First-principles data

At the DFT-PBEsol level, the (100) surface plane of Au₃In in Pmmn (9.4 Å film) shows a mean NN distance of 2.900 Å, a slab thickness between the outermost nuclei of 7.507 Å and a minimum distance between any two atoms of 2.884 Å.

According to PET-OMAD-S (machine-learned potential), In₂GaAlAs₃P in Cm has a transverse sound velocity vt of the polycrystalline aggregate of 2.490 km/s and a Debye characteristic temperature from elastic data of 284.0 K.

As measured, ZrO2 (monoclinic, P21/c) has a mean surface energy of 3.4 J/m² (surface enthalpy, anhydrous surface, averaged over facets, calorimetry on nanoparticles). At the DFT-PBEsol level, the (100) surface plane of rutile-type zirconia in P4₂/mnm (9.8 Å film) (remark: doubtful: it includes the strain energy of another functional's geometry) shows a γ_surf of 1.19 J m⁻².

When Te (hexagonal, P3121) is measured, the work function is 4.95 eV. According to DFT-PBEsol, the (001) surface plane of Te (tellurium) in Pm3̄m (12.8 Å film) has a workfunction of 4.83 eV.

At the r²SCAN+D3(BJ) level, a nanosheet of PbSnO₂ in P4/nmm (1 layer) (remark: doubtful) shows a CBM depth below vacuum of 1.49 eV.

In the lab, WSSe (P3m1) shows an optical gap of 1.9 eV (film, 1 layer, 0 K, photoluminescence). According to GFN1-xTB (tight binding), WSSe in P6̄m2 has a calculated largest gap near EF of 1.259 eV and a calculated occupied-unoccupied gap of 1.259 eV.

According to DFT-PBEsol, Cu₂Al₃ in P3̄m1 (remark: doubtful: it includes the strain energy of another functional's geometry) has a formation enthalpy of -0.17 eV per atom.

At the r²SCAN+rVV10 level, a nanosheet of HfTiS₂Se₂ in P2/m (3 layers) shows a calculated Eg (direct) of 0.304 eV.